Simulation summary

formula & symmetry & system & functional & remark & result & experimental value \\
\hline
MoGeC2 & P3m1 & on the lattice of MoSiC2 & vdW-DF-C09 & - & density of states within about 0.2 eV of the Fermi level 0.389 states/eV per atom & - \\
HfMo₅Ge₂ & No. 115 & - & DFT (r2SCAN) & - & density of states within about 0.2 eV of the Fermi level 0.454 states/eV per atom & - \\
VNbMoP₃ & No. 146 & +1.6% (0001) biaxial strain & SOGGA & - & density of states within about 0.2 eV of the Fermi level 0.471 states/eV per atom; energy relative to the unstrained cell 5.623 meV/atom; mean in-plane stress, positive in tension 4.254 GPa & - \\
AlB3P2As2 & P3m1 & -1% biaxial strain in the (0001) plane & DFT (r2SCAN) & - & density of states within about 0.2 eV of the Fermi level 0.153 states/eV per atom; energy relative to the unstrained cell 2.410 meV/atom; mean in-plane stress, positive in tension -2.659 GPa & - \\
MgSc₂Pd₃ & No. 123 & uniaxially strained by +1.2% along [110] & hybrid DFT (HSE06) & doubtful & density of states within about 0.2 eV of the Fermi level 0.437 states/eV per atom & - \\
Pt (platinum) & No. 166 & - & DFT (PBEsol) & - & density of states within about 0.2 eV of the Fermi level 1.829 states/eV per atom; mean Fermi velocity 3.490 10⁵ m/s; Drude plasma energy (mean over directions) 7.391 eV; Drude plasma energy (in the basal plane) 7.861 eV; Drude plasma energy (along c) 6.348 eV; resistivity times mean free path, ρλ (mean over directions) 4.272 10⁻¹⁶ Ω m² & Pt (Fm-3m): plasma energy = 5.15 eV (Drude fit by eye to infrared optical constants); Pt (fcc, Fm-3m): plasma energy = 5.15 eV (optical) \\
HfSnSe4 & C2/m & on the lattice of HfSnS4 & r²SCAN+D3(BJ) & - & density of states within about 0.2 eV of the Fermi level 0.145 states/eV per atom & - \\
Fe2Co2PtNi & P4/mmm & - & r²SCAN+SOC & - & density of states within about 0.2 eV of the Fermi level 0.673 states/eV per atom; largest spin moment on one atom 3.024 μB; largest orbital moment on one atom, in size 0.075 μB & - \\
Ti2HfCN2 & Imm2 & - & hybrid DFT (HSE06) & - & density of states within about 0.2 eV of the Fermi level 0.280 states/eV per atom & - \\
HfTi2ZrN4 & P3m1 & - & DFT-LDA & - & density of states within about 0.2 eV of the Fermi level 0.326 states/eV per atom & - \\
Ta₄ON & No. 119 & cell parameters taken from Ta₄CN & hybrid DFT (HSE06) & - & density of states within about 0.2 eV of the Fermi level 0.349 states/eV per atom & - \\
LaPdZnGe2 & I-4m2 & +1% biaxial strain in the (110) plane & DFT (PBEsol) & - & density of states within about 0.2 eV of the Fermi level 0.250 states/eV per atom; energy relative to the unstrained cell 1.971 meV/atom; mean in-plane stress, positive in tension 1.681 GPa & - \\
MgZn₄ & No. 87 & - & DFT (r2SCAN) & - & density of states within about 0.2 eV of the Fermi level 0.296 states/eV per atom; Drude plasma energy (mean over directions) 9.252 eV; Drude plasma energy (in the basal plane) 9.431 eV; Drude plasma energy (along c) 8.884 eV; resistivity times mean free path, ρλ (mean over directions) 7.725 10⁻¹⁶ Ω m²; resistivity times mean free path, ρλ (in the basal plane) 7.506 10⁻¹⁶ Ω m² & - \\
Ge₇C & No. 38 & +1.6% (001) biaxial strain & r²SCAN+D3(BJ) & - & density of states within about 0.2 eV of the Fermi level 0.104 states/eV per atom; energy relative to the unstrained cell 4.682 meV/atom; mean in-plane stress, positive in tension 2.306 GPa & - \\
Ag₇Sn & No. 225 & +1.5% (111) biaxial strain & N12 & - & density of states within about 0.2 eV of the Fermi level 0.259 states/eV per atom; energy relative to the unstrained cell 4.204 meV/atom; mean in-plane stress, positive in tension 2.483 GPa & - \\
TiAg & No. 51 & +2.4% (010) biaxial strain & DFT (r2SCAN) & - & density of states within about 0.2 eV of the Fermi level 0.707 states/eV per atom; mean Fermi velocity 3.963 10⁵ m/s; spin polarisation near the Fermi level 4.39 %; largest spin moment on one atom 1.188 μB; mean in-plane stress, positive in tension 4.282 GPa & - \\